- monoclinic BaWF8 in P2_1/c, #14: r2SCAN meta-GGA calculated density 5.35 g/cm3, formation energy with respect to competing phases -34 meV/atom, crystal binding energy relative to isolated atoms 5.02 eV per atom
- Zn10Be3Te13 in R3: r2SCAN+rVV10 total magnetic moment per atom 0.00 Bohr magnetons per atom
- La3Ag3Al2 in Cmcm: r2SCAN meta-GGA (remark: the magnetic order is undecided) total magnetic moment per atom 0.08 Bohr magnetons per atom
- full-Heusler Fe2NbAl in Fm-3m, (311) surface, no spin: r2SCAN meta-GGA surface energy per unit area 3.49 J/m^2
- orthorhombic MoOBr2 in Immm, #71: r2SCAN+rVV10 average volume per atom 22.1 Å^3/atom
- triclinic Cu5GaO3S in P-1, #2: r2SCAN+rVV10 E_form -0.79 eV per atom
- hexagonal Zn2GaMoO5 in P6_3/mmc, #194: r2SCAN+U calculated density 6.03 g/cm3, formation energy with respect to competing phases 18 meV/atom
- trigonal MnFeAl10 in P312, #149: r2SCAN meta-GGA average volume per atom 14.8 Å^3/atom
- triclinic Ag2Co(SO4)F3 (110) in P1, #1: r2SCAN meta-GGA surface energy per unit area 0.31 J/m^2
- orthorhombic BaFe2TiO6 in Pnma, #62: the learned potential PET-OMATPES, at its own relaxed structure and not DFT's MLIP-relaxed volume 12.84 Å^3/atom, MLFF-predicted E_form after MLFF relaxation -2.398 eV per atom, MLIP energy above competing phases (MLIP-relaxed structures) 78 meV/atom
- trigonal WMnCo2 in P3m1, #156: r2SCAN meta-GGA site magnetic moment (max.) 3.69 μ_B, magnetisation μ0M 0.00 T, abs((N_↑ − N_↓)/(N_↑ + N_↓)) at EF 0.00 %, E(lowest non-FM order) − E(FM) -6 meV per magnetic atom
- triclinic Cu2IrO5 in P-1, #2: r2SCAN meta-GGA calculated density 7.90 g/cm3, formation energy with respect to competing phases 90 meV/atom, crystal binding energy relative to isolated atoms 4.31 eV per atom, DOS(EF) 0.27 per eV per atom
- orthorhombic BaLaTiNbO6 in Fdd2, #43, double counting: following, bands: pbesol, kelvin: 600: PBEsol+DMFT at 600 K smaller of the magnetic-ion shares of the valence and conduction band edge states in DMFT, taken as 0 when no gap exists or a wide band sets it 0.00 %
- monoclinic In3WN5 in P2_1, #4: r2SCAN meta-GGA average volume per atom 16.4 Å^3/atom
- triclinic RhMo3O12 in P1, #1: r2SCAN+U E_form -1.49 eV per atom
- Ba4TiIr2O12 in P63mc: r2SCAN meta-GGA modulus of rigidity 59 GPa, Young's modulus E 151 GPa
- hexagonal CaMgMo2N4 in P6_3/mmc, #194: r2SCAN meta-GGA E_form -1.05 eV per atom
- KCuCl3 in Cmcm: HSE06 hybrid DFT average altermagnetic spin splitting (HSE06) 0.012 eV
- trigonal Fe2InIrO6 in P-3m1, #164: r2SCAN meta-GGA magnetization allowing for noncollinear spins 0.00 T, net magnetic moment per magnetic atom with unconstrained spin directions 0.00 μ_B
- Fe2Ti8O19 in C2/m: r2SCAN+U site magnetic moment (max.) 3.88 μ_B, magnetisation μ0M 0.00 T, E(lowest non-FM order) − E(FM) -127 meV per magnetic atom
- gamma-MnSe: HSE06 hybrid DFT calculated band-gap energy 3.28 eV [observed: MnSe (P63mc): band gap 3.5 eV (nanostructure, optical gap)]
- Li6Mg6GaAlP8 in P-42m: r2SCANh E_form -0.85 eV per atom
- Ni2InSb3 in C2221: r2SCAN+rVV10 average volume per atom 19.9 Å^3/atom
- monoclinic HfSbSiSe6 in P2_1/c, #14: r2SCAN+rVV10 calculated density 5.65 g/cm3, formation energy with respect to competing phases 28 meV/atom, crystal binding energy relative to isolated atoms 4.13 eV per atom, DOS(EF) 0.13 per eV per atom